First-principles data

When bct Sn in I4/mmm is calculated with CHGNet 0.3.0 (machine-learned potential) (remark: doubtful: it relaxed to a cell whose proportions differ from the given one's by over 8%), the cell volume per atom is 28 Å³ per atom. Measurements on it find a volume of 29.51 Å³/atom (diffraction).
When Sn₃C₂Ge in No. 186 (-1.5% equibiaxial strain in (11-20)) is calculated with PET-OMAD-S (machine-learned potential), the cell volume per atom is 19 Å³ per atom.
When LaYAl₂O₆ in No. 155 (-1.6% [0001] uniaxial strain) is calculated with MACE-MPA-0+D3(BJ) (machine-learned potential), the cell volume per atom is 10 Å³ per atom.
When BaCaNb₂O₆ in No. 123 is calculated with r2SCAN, the cell volume per atom is 13 Å³ per atom.
When Li₂Si in No. 166 (-3% [0001] uniaxial strain) is calculated with PBE, the cell volume per atom is 17 Å³ per atom.
We ran PBE on Ge2As2STe4 in Cm and found that its cell volume per atom is 29 Å³ per atom.
We ran PBE on Cu3CS in Pmmm and found that its cell volume per atom is 13 Å³ per atom.
We ran CHGNet 0.3.0 (machine-learned potential) on MgCuZn₄O₆ in No. 156 (pressurized to 4 GPa) and found that its cell volume per atom is 12 Å³ per atom.
We ran PET-OMAD-S (machine-learned potential) on ZnTiBi₂ in No. 156 (+1.2% equibiaxial strain in (0001)) and found that its cell volume per atom is 28 Å³ per atom.
We ran PBE on Fe₂Co₃Pt₃ in No. 115 (-1.2% [001] uniaxial strain) and found that its cell volume per atom is 13 Å³ per atom.
We ran PBEsol on Ge7Si5 in P3m1 and found that its cell volume per atom is 22 Å³ per atom.
We ran PBE on YInGa₄N₆ in No. 8 and found that its cell volume per atom is 13 Å³ per atom.
We ran PBEsol on BaSb₂ in No. 11 (-2.4% [001] uniaxial strain) and found that its cell volume per atom is 34 Å³ per atom.
When Ga₄P₃Sb in No. 38 (+0.5% [100] uniaxial strain) is calculated with RPBE, the cell volume per atom is 24 Å³ per atom.
We ran PBE on In₂CuSn in No. 11 and found that its cell volume per atom is 24 Å³ per atom.
We ran SevenNet-l3i5 (machine-learned potential) on NiAsSe in No. 198 (pressurized to 16 GPa) and found that its cell volume per atom is 15 Å³ per atom. As measured, NiAsSe (P213) at ambient pressure has a volume of 16.66 Å³/atom (diffraction).
We ran PET-OMAD-S (machine-learned potential) on gamma-Ba₄Ta₂O₉ in No. 176 (-2.4% equibiaxial strain in (0001)) and found that its cell volume per atom is 17 Å³ per atom. When unstrained Ba4Ta2O9 (P63/m) is measured, the volume is 17.83 Å³/atom (diffraction).
When CdHg2Zn3Se6 in Cm is calculated with PBE+D3, the cell volume per atom is 26 Å³ per atom.
When BaGd in Pm-3m (-2% biaxial strain in the (001) plane) is calculated with LDA, the cell volume per atom is 39 Å³ per atom.
When ZrTa₇C₈ in No. 10 is calculated with r2SCAN, the cell volume per atom is 11 Å³ per atom.
When InBNSb in No. 160 is calculated with LDA, the cell volume per atom is 17 Å³ per atom.
When InSbSe₂Te in No. 160 (+1% equibiaxial strain in (0001)) is calculated with PBE+D3(BJ), the cell volume per atom is 28 Å³ per atom.
We ran SevenNet-l3i5 (machine-learned potential) on CeAgSb₂ in No. 129 and found that its cell volume per atom is 25 Å³ per atom. In the lab, CeAgSb2 (P4/nmm) shows a volume of 25.53 Å³/atom (diffraction).
When NbMoS₄ in No. 160 is calculated with GFN1-xTB (tight binding), the cell volume per atom is 17 Å³ per atom.